PbPdAg2O4 in I-4m2, no. 119, cell parameters taken from Ag2PdSnO4 by PBEsol → ⟨dNN⟩ 2.196 angstrom, average distance from the Pb site to its 2 nearest neighbors 2.325 angstrom
CsCl-type RbBr in Pm-3m, +0.75% uniaxial strain along [110] by PBE (remark: without LO-TO splitting) → highest phonon wavenumber at q = 0 (without LO–TO splitting) 64 1/cm [observed: RbBr (Fm-3m): highest zone-centre phonon 88 cm⁻¹ (film, far-infrared transmission)]
Ge2O3H2 in R-3, no. 148 by SevenNet-0+D3(BJ) (machine-learned potential) → V/N 13.3 Å³ per atom
Al2YLaO6 in P4/mmm, no. 123 by MACE-MPA-0 (machine-learned potential) → formation energy -3.40 eV per atom
scandium(III) telluride, 2D sheet by PBEsol → lowest zone-center optical phonon frequency (negative if imaginary) 48.60 1/cm
Ta2S5 in I4/mmm, no. 139 by r2SCAN → DOS near EF (about ±0.2 eV) 0.412 states/eV per atom
Ga2PSb in P-4m2, no. 115 by r2SCAN+D4 → calculated band-gap energy 0.50 eV
Pt4SSe4Te3 in P3m1, no. 156, biaxially strained by +1.5% in the (0001) plane, cell otherwise fixed by PBE+D3(BJ) → ⟨dNN⟩ 2.595 angstrom, shortest Te–neighbor distance in the first coordination shell 2.648 angstrom, d_max from Te to its first coordination shell 2.682 angstrom
Hf4Sn2SiGeO16 in P-4m2, -2% uniaxial strain along [100] by PET-OMAD-S (machine-learned potential) (remark: doubtful: the cells may differ in a second way, such as a distortion that only some of them made, so their differences needn't come from the stated change) → V/N 11.9 Å³ per atom
Ag2VF5 in C2/c by r2SCAN → largest local magnetic moment (spin contribution) 1.860 μB
SnCu2MgTe4 in I-4, no. 82, under uniaxial strain of -1.5% in the [001] direction by SCAN → V/N 29.4 Å³ per atom
Ge3Si in R3m, no. 160 by SevenNet-0 (machine-learned potential) → V/N 22.6 Å³ per atom
Cu2CaSrSb2 in P-3m1, no. 164, +2% strain along [0001], no Poisson relaxation by PBE → ⟨dNN⟩ 2.863 angstrom, shortest Ca–neighbor distance in the first coordination shell 3.296 angstrom, d_max from Ca to its first coordination shell 3.338 angstrom
Al2Nb5C3 in R-3m, no. 166 by PBEsol → crystallographic density Dx 6.745 g/cm^3, ⟨dNN⟩ 2.309 angstrom, cell parameter a 3.095 angstrom, c lattice constant 49.38 angstrom, mean first-shell distance ⟨R⟩ for the Nb site 2.184 angstrom
tetragonal Ru2Ge3, (001) plane strained biaxially by +1.5% by mBJ (remark: doubtful: the gap is so narrow that the bands may be inverted) → average electron effective mass 1.94 m_0
Mo3VS6Se2 in Pm, no. 6 by MACE-MPA-0 (machine-learned potential) (remark: doubtful: it includes the strain energy of another functional's geometry) → formation energy -0.80 eV per atom
Pt4GeSi3 in R3m, no. 160 by PBE → V/N 15.6 Å³ per atom
Al3NiO6 in Pc, no. 7 by r2SCAN → net magnetic moment μ 0.10 Bohr magnetons per atom
NaMnAs in P4/nmm, +2.4% biaxial strain in the (110) plane, other dimensions held by PBEsol → net magnetic moment μ 0.00 Bohr magnetons per atom
GaIn3Te2Se2 in F222, no. 22, under uniaxial strain of -1% in the [001] direction by WC → total energy per atom referenced to zero strain 0.360 meV per atom, applied uniaxial stress (σ > 0 for tension) -0.414 GPa
Ti2TaC2Si in P63mc by PBE → DOS near EF (about ±0.4 eV) 0.311 states/eV per atom
CrBaSb2 in I4/mmm, no. 139 by SCAN (remark: not the ground state) → DOS near EF (about ±0.2 eV) 0.410 states/eV per atom, near-EF spin polarization 83.65 %, largest local magnetic moment (spin contribution) 3.914 μB
Mn2RuBa3O9 in R3m, no. 160 by rSCAN → DOS near EF (about ±0.4 eV) 0.228 states/eV per atom, near-EF spin polarization -97.41 %, largest local magnetic moment (spin contribution) 2.714 μB
ZnCdSe2 in P63mc, no. 186, (0001) plane strained biaxially by +3% by PET-OMat-S (machine-learned potential) → total energy per atom referenced to zero strain 12.81 meV per atom, mean in-plane stress (negative in compression) 2.439 GPa
cuprous telluride in C2/c, no. 15 by PBE → calculated minimum direct band gap 0.286 eV
W3MoO12 in Pmm2, -1.6% biaxial strain in the (001) plane by HSE06 → calculated minimum direct band gap 1.491 eV
Ru2Co in P-3m1, no. 164, cell parameters taken from CoAl2 by PBEsol → DOS near EF (about ±0.2 eV) 1.555 states/eV per atom, ⟨vF⟩ 3.417 10⁵ m/s, near-EF spin polarization -13.17 %, largest local magnetic moment (spin contribution) 1.442 μB, ħω_p (directional average) 7.491 eV, in-plane Drude plasma frequency 8.001 eV
SrPbO2 in R-3m, at 4 GPa by PBE → elastic tensor component C33 161.7 GPa, elastic tensor component C44 56.30 GPa
BiSbTe3 in Cm, no. 8 by LDA → formation energy -0.10 eV per atom
ScGaO3 in C2/m by PBEsol (remark: doubtful) → mh* (harmonic average over directions) 2.086 m_0
Zn2Ta in Fd-3m, no. 227 by PBE (remark: without LO-TO splitting) → highest phonon wavenumber at q = 0 (without LO–TO splitting) 330 1/cm
LiNaAsPN4 in I-4, no. 82, under uniaxial strain of +1.5% in the [001] direction by PBEsol → total energy per atom referenced to zero strain 0.522 meV per atom, applied uniaxial stress (σ > 0 for tension) 1.134 GPa